DFT results

Crystal	Space group	Case	expt.	Theory	Remark	Result
scandium yttrium indium oxide Sc<sub>2</sub>YInO<sub>6</sub>	No. 146	-	-	DFT-LDA	-	static dielectric constant 16.6
ZrTiO4	I-4m2	(100) surface, 7.8 Å film	bulk ZrTiO4 (alloy, Pbcn): band gap 3.65 eV (diffuse reflectance at room temperature)	DFT (PBEsol)	-	calculated band gap 2.93 eV
Mo4SSe7	P3m1	neutral Mo vacancy (site 2 of 4), 36-atom cell, from the pure elements	-	r2SCAN+rVV10	doubtful: it includes the strain energy of another functional's geometry	formation energy 5.68 eV
CoFe<sub>2</sub> intermetallic	No. 65	(010) surface, 17.6 Å thin film	-	DFT-LDA	-	magnetic moment 2.25 μB/atom
gallium aluminum phosphide GaAl<sub>2</sub>P<sub>3</sub>	No. 44	(100) surface, 3.9 Å thin film	-	r2SCAN meta-GGA	-	electron affinity 3.67 eV
Pt<sub>2</sub>SSe<sub>2</sub>Te	No. 6	As atom occupying a Se lattice site (site 1 of 2), 1 of 8 replaced	-	PBE+D3(BJ)	-	lattice constant a 4.914 Å; lattice constant b 3.795 Å; lattice constant c 6.565 Å; mean distance from the doped site to its 3 nearest neighbours 2.544 Å; change in volume per atom -0.232 %
rubidium aluminum hafnium oxide RbAlHf<sub>2</sub>O<sub>6</sub>	No. 123	-	-	SevenNet-l3i5+D3(BJ) (machine-learned potential)	-	elastic constant C44 49.22 GPa; Poisson's ratio (Hill average) 0.270; longitudinal speed of sound in a polycrystal 6.345 km/s; transverse speed of sound in a polycrystal 3.564 km/s; elastic Debye temperature 485.0 K
palladium hafnium oxide PdHfO<sub>3</sub>	No. 148	(11-20) surface, 5.5 Å thin film	-	DFT (PBE)	doubtful: the cells may differ in a second way, such as a distortion that only some of them made, so their differences needn't come from the stated change	surface energy 0.16 J/m2
ordered Si<sub>0.5</sub>Ge<sub>0.5</sub>O<sub>2</sub>	No. 216	-	-	DFT (PBE)	doubtful: it includes the strain energy of another functional's geometry	energy of mixing from SiO2 and GeO2 in the Fd-3m structure 5.558 meV/atom
ordered Si<sub>0.5</sub>Ge<sub>0.1</sub>Sn<sub>0.4</sub>	No. 160	-	-	DFT (PBE)	-	formation energy 0.15 eV/atom
magnesium oxide MgO	No. 225	(001) surface, 12.5 Å thin film	MgO (rocksalt, Fm-3m): electron affinity 0.85 eV (300 K)	DFT (PBE)	-	electron affinity 1.40 eV
indium aluminum oxide InAlO<sub>3</sub>	No. 161	(11-20) surface, 10.3 Å thin film	-	HSE06@PBE	-	calculated band gap 3.41 eV
HfZr3Se7S	C2	-	-	DFT-LDA	-	energy of mixing from HfZr3S8 and HfZr3Se8 in the C222 structure -1.345 meV/atom
β-MgCl2	P-3m1	Se substituting for Cl, under +1% of biaxial strain in the (0001) plane, 1 in 36	-	r2SCAN+D3(BJ)	doubtful: it includes the strain energy of another functional's geometry	substitution energy 3.36 eV
YScTa2O8	P2	-	-	DFT (PBE)	-	electron effective mass 2.47 m_e
molybdenum tin sulfide MoSn<sub>2</sub>S<sub>6</sub>	No. 148	atomically thin sheet, 2L	-	rev-vdW-DF2	doubtful: the cells may differ in a second way, such as a distortion that only some of them made, so their differences needn't come from the stated change	mean distance to the nearest neighbour 2.445 Å; height between the outermost atoms 8.361 Å; mean spacing of the layers 5.552 Å